Computed values

| formula | space group | case | theory | average volume per atom [A^3/atom] | measured |
|---|---|---|---|---|---|
| Mo3Co4Ni5 | P4/mmm | -1.5% uniaxial strain along [110] | PBEsol | 11 | - |
| NbW₂Pt₂Al₄ | C222 | pressure: 4 GPa | r²SCAN | 15 | - |
| KLaHf2O6 | Amm2 | - | PBEsol | 14 | - |
| Ti5MoRh4 | P4/mmm | - | LDA | 14 | - |
| HfPtGe | Pnma | (010) in-plane biaxial strain of +1.5% | r2SCAN+SOC | 17 | - |
| Cu₄PbSiS₄Se₂ | Cm | (001) in-plane biaxial strain of -2.4% | SevenNet-0 (machine-learned potential) | 20 | - |
| Ge2Si3C2 | R3m | - | PBEsol | 15 | - |
| K₄AuI₂Cl | P-1 | - | PET-MAD-S 1.6 (machine-learned potential) | 39 | - |
| Sc₅In₂N₇ | C2/m | C2/m-type order, 38% pairs of dissimilar atoms | vdW-DF-cx | 12 | - |
| Hf₆NiAs₂ | P-62m | - | HSE06 | 19 | - |
| Cu₂ZnO₄ | I4₁/a | (001) in-plane biaxial strain of +2.4% | PBEsol | 10 | - |
| Ta3N5 | Cmcm | -1.5% uniaxial strain along [100] | PET-OMAD-S (machine-learned potential) | 13 | unstrained Ta3N5 (Cmcm): volume = 12.73 Å³/atom (diffraction) |
| Ga₂Se₃ | R-3 | - | SevenNet-l3i5 (machine-learned potential) | 23 | Ga2Se3 (Cc): volume = 24.56 Å³/atom (diffraction) |
| Co₄PtNi₄ | I4/mmm | under uniaxial strain of +1.2% in the [100] direction | SevenNet-l3i5 (machine-learned potential) | 11 | - |
| Zr₂NbSb | P4/mmm | - | rSCAN | 21 | - |
| HfO2 | P42/nmc | +1.6% uniaxial strain along [110] | PBEsol | 11 | unstrained HfO2 (P21/c): volume = 11.53 Å³/atom (diffraction) |
| SrAs₄O₆Br₂ | I4/mmm | - | BEEF-vdW | 17 | - |
| Sc₂NiSi₄ | Ibam | - | SevenNet-l3i5 (machine-learned potential) | 17 | - |
| Ca₄O₂TeSe | Amm2 | - | MACE-MPA-0 (machine-learned potential) | 23 | - |
| Mo₃Cu | Pm-3n | - | PET-OMat-S (machine-learned potential) | 15 | - |
| MoTa₂Se₃Te₃ | P3m1 | - | rev-vdW-DF2 | 24 | - |
| Na₂La₂SbCl₅ | I4/mmm | pressure: 2 GPa | PET-OMat-S+D3(BJ) (machine-learned potential) | 31 | - |
| MnSn2 | I4/mcm | +0.8% uniaxial strain along [001] | PBEsol | 19 | unstrained MnSn2 (I4/mcm): volume = 19.94 Å³/atom (157 K, diffraction) |
| RbTlF₂ | Amm2 | - | PET-MAD-S 1.6 (machine-learned potential) | 23 | - |